Na6SbBi (P-6m2), neutral Na vacancy (next to 1 Bi, 7 Na and 3 Sb), 24-atom cell, from the pure elements | PBE (remark: doubtful: it includes the strain energy of another functional's geometry) | E_f 1.2 eV
hexagonal perovskite cesium magnesium chloride, neutral point defect V_Cl, 30-atom cell | HSE03 | calculated widest gap in the density of states around EF 4.072 eV | calculated ε(lowest unoccupied) − ε(highest occupied) 1.213 eV | cell spin magnetic moment 1 Bohr magnetons | largest single-site spin moment (m_max) 0.047 Bohr magnetons [observed: undoped CsMgCl3 (P63/mmc): band gap = 8.5 eV]